According to DFT (PBEsol), the (010) surface of BaSr4O5 [Immm] (5.2 Å film) has an E_surf of 0.45 J/m^2.

According to PET-MAD-S 1.6 (machine-learned potential), a substitutional sulfur impurity at the nitrogen site (SN) in zincblende InN (substituted fraction x = 1/16) has a substitution energy E_sub of -1.21 eV.

According to DFT (PBE), an orthorhombic TiRuO4(010) slab [Cmmm, orthorhombic] (film thickness 6.7 Å) has a mean density of states in a window of roughly ±0.2 eV centred on E_F of 0.478 states/eV per atom, a spin polarisation in the vicinity of the Fermi level of -36.37 % and a largest local magnetic moment (spin contribution) of 0.882 Bohr magnetons.

According to PBE+D3(BJ), Sn substituting for Bi (next to 6 Se) in Bi2Sb2Se3Te3 [Cm] (1 in 6) has a unit-cell parameter a of 7.240 Å, a unit-cell parameter b of 4.199 Å, a c of 19.57 Å, an average of the 6 shortest interatomic distances from the doping site of 2.933 Å and a per-atom volume change ΔV/V_0 of -0.990 %.

At the DFT (r2SCAN) level, the (111) surface of Ca2OsH6 [Fm-3m] (16.5 Å film) shows a valence band maximum below the vacuum level of 3.92 eV.

At the DFT (PBE) level, the (110) surface of ZrCrRu2 [P4/mmm] (4.5 Å film) shows a nearest-neighbor distance averaged over all atoms of 2.530 Å, a height difference between the highest and lowest nuclei in the film of 2.429 Å and a minimum distance between any two atoms of 2.474 Å.

According to AM05, Cd4ZnSe4Te [Cm] has a calculated ε(lowest unoccupied) − ε(highest occupied) of 0.000 eV.

When WO3 (P6/mmm) is measured, the band gap is 2.81 eV (nanostructure, UV-vis diffuse reflectance). At the TPSS level, Ta substituting for W in hexagonal WO3 [P6/mmm] (16.7% Ta) shows a calculated largest spacing between adjacent energy levels near the Fermi level of 0.610 eV and a calculated ε(lowest unoccupied) − ε(highest occupied) of 0.000 eV.

According to DFT (PBEsol), hexagonal V3Mn3Sn2 [P-6m2, hexagonal] has a magnetic moment of 0.45 μB per atom.

According to PET-OMAD-S+D3(BJ) (machine-learned potential), a neutral sulfur-site vacancy (VS) (site 5 of 5) in trigonal ordered MoS1.25Se0.75 [P3m1, trigonal] (relative to the pure elements, supercell of 36 atoms) has an energy of formation of 3.48 eV.

According to DFT (PBEsol), trigonal Zn3S2Se [P3m1, trigonal] has a calculated minimum direct band gap of 1.510 eV.

According to rigid-ion Morse (force field), Ba3SrSn4O12 [P-42m] (remark: doubtful) has an arithmetic mean of the Voigt and Reuss shear moduli of 91.87 GPa, an E_Hill of 229.9 GPa, a maximum phonon frequency at Γ (simulation cell) of 833.8 cm^-1, a Voigt-Reuss-Hill Poisson ratio ν_VRH of 0.251, a polycrystalline longitudinal elastic wave velocity v_l of 6.301 km/s and a polycrystalline transverse sound velocity of 3.631 km/s.

At the DFT (PBEsol) level, the (010) surface of HfZrO4 [Pc] (15.7 Å film) shows a valence band maximum below the vacuum level of 7.31 eV.

According to DFT (PBEsol), the (10-10) surface of BaCl2 [P-62m] (6.9 Å film) has a valence band maximum below the vacuum level of 7.53 eV.

According to DFT (PBE), triclinic InGaAu2S6 [P1, triclinic] has a volume of 23.6 Å^3/atom.

According to DFT (PBEsol), the (001) surface of WMoSi4 [I41/amd] (11.7 Å film) has a mean density of states in a window of roughly ±0.2 eV centred on E_F of 0.402 states/eV per atom.